LiNbRhTl in F-43m was studied in HSE, where its computed direct gap E$_g$^dir equals 1.42 eV.
trigonal calcium indium sulfide (CaIn$_2$S$_4$) in P$\bar{3}$m1 was studied in DFT-LDA, where its computed direct gap E$_g$^dir equals 0.46 eV. Measurements on CaIn2S4 (Fd-3m) find a band gap of 1.98 eV.
tetragonal Au$_2$CaCl$_4$ in I4/mcm was studied in HSE, where its computed direct gap E$_g$^dir equals 3.67 eV, its computed E$_g$ (with SOC) equals 3.41 eV, its calculated density equals 5.35 g/cc and its decomposition energy ΔE$_d$ (compound minus competing phases) equals 51 meV atom⁻¹.
rhombohedral Br$_3$Cs$_4$GeI$_3$ in R3c was studied in HSE, where its computed direct gap E$_g$^dir equals 4.26 eV and its computed E$_g$ (with SOC) equals 4.10 eV.
Within HSE, TlBiSe2 in R-3m is found to have a computed direct gap E$_g$^dir of 0.60 eV.
Within r²SCAN+U, monoclinic CoF$_5$Li$_3$ in P2$_1$/c is found to have a computed direct gap E$_g$^dir of 4.00 eV.
orthorhombic As$_2$KPdTl in Cmcm was studied in HSE, where its computed direct gap E$_g$^dir equals 0.82 eV and its computed E$_g$ (with SOC) equals 0.33 eV.
Within HSE, TlSb5S8 in Pc is found to have a computed direct gap E$_g$^dir of 2.19 eV.
Within HSE, monoclinic strontium thiocyanate (Sr(SCN)$_2$) in C2/c is found to have a computed direct gap E$_g$^dir of 5.08 eV.
Within HSE, CsLiTiSe3 in Cmc21 is found to have a computed direct gap E$_g$^dir of 1.94 eV.
Within HSE, rhombohedral GaMg$_2$O$_6$Sb in R3 is found to have a computed direct gap E$_g$^dir of 4.71 eV, a calculated density of 5.40 g/cc and a decomposition energy ΔE$_d$ (compound minus competing phases) of 30 meV atom⁻¹.
monoclinic antimony oxychloride (SbOCl) in P2$_1$/m was studied in HSE, where its computed direct gap E$_g$^dir equals 3.24 eV.
Within r²SCAN+rVV10, tetragonal lithium chlorite (LiClO$_2$) in P4$_2$/ncm is found to have a computed direct gap E$_g$^dir of 2.95 eV.
orthorhombic O$_3$PoSr in Pnma was studied in r²SCAN+rVV10, where its computed direct gap E$_g$^dir equals 0.80 eV.
Within HSE, orthorhombic IScSe in Pmmn is found to have a computed direct gap E$_g$^dir of 2.34 eV.
Li2HfN2 in P-3m1 was studied in HSE, where its computed direct gap E$_g$^dir equals 3.88 eV and its calculated density equals 7.43 g/cc.
PtSc6Cl10 in P-1 was studied in HSE, where its computed direct gap E$_g$^dir equals 1.33 eV.
tetragonal lithium tetrafluoroaluminate (LiAlF$_4$) in I$\bar{4}$ was studied in HSE, where its computed direct gap E$_g$^dir equals 9.35 eV.
monoclinic H$_3$I$_3$LuN in Pm was studied in HSE, where its computed direct gap E$_g$^dir equals 3.16 eV.
tetragonal S$_3$SrTl$_4$ in I4/mcm was studied in r²SCAN, where its computed direct gap E$_g$^dir equals 1.01 eV.
Within HSE, beta-lithium antimonide is found to have a computed direct gap E$_g$^dir of 3.03 eV. Measurements on Li3Sb (Fm-3m) find a smallest direct gap of 3.1 eV (film, optical).
PbBeGeO4 in I-4 was studied in GGA-PBEsol, where its computed direct gap E$_g$^dir equals 3.75 eV.
rhombohedral AsGaOSr in R3m was studied in HSE, where its computed direct gap E$_g$^dir equals 2.04 eV.
triclinic MoO$_8$V$_2$ in P1 was studied in r²SCAN, where its computed direct gap E$_g$^dir equals 2.00 eV.
Within HSE, Sb5O7I in P-62c is found to have a computed direct gap E$_g$^dir of 3.56 eV and a computed E$_g$ (with SOC) of 3.30 eV. As measured, Sb5O7I (2MC, P21/c) has an optical gap of 3.3 eV (single crystal, 298 K, optical absorption edge).
Within HSE, tetragonal H$_5$IrSr$_2$ in I4mm is found to have a computed direct gap E$_g$^dir of 1.26 eV.
rhombohedral AlBiO$_3$ was studied in HSE, where its computed direct gap E$_g$^dir equals 4.22 eV, its computed E$_g$ (with SOC) equals 3.83 eV, its calculated density equals 8.49 g/cc and its decomposition energy ΔE$_d$ (compound minus competing phases) equals 70 meV atom⁻¹. As measured, it has a density of 8.201 g/cm³ (perovskite, from unit-cell volume).
rhombohedral LaO$_2$Rb in R$\bar{3}$m was studied in HSE, where its computed direct gap E$_g$^dir equals 4.85 eV, its calculated density equals 5.39 g/cc and its decomposition energy ΔE$_d$ (compound minus competing phases) equals -89 meV atom⁻¹.
cubic As$_2$CO$_5$ in P2$_1$3 was studied in HSE, where its computed direct gap E$_g$^dir equals 5.65 eV.
CdZnS2 in I-42d was studied in HSE, where its computed direct gap E$_g$^dir equals 2.60 eV.
Within r²SCAN+rVV10, cubic AlCs$_2$H$_6$Na in Fm$\bar{3}$m is found to have a computed direct gap E$_g$^dir of 3.20 eV.
Within HSE, xenotime-type scandium phosphate is found to have a computed direct gap E$_g$^dir of 6.99 eV, a calculated density of 3.69 g/cc and a decomposition energy ΔE$_d$ (compound minus competing phases) of -121 meV atom⁻¹. As measured, ScPO4 (I41/amd) has a density of 3.7 g/cm³ (tetragonal).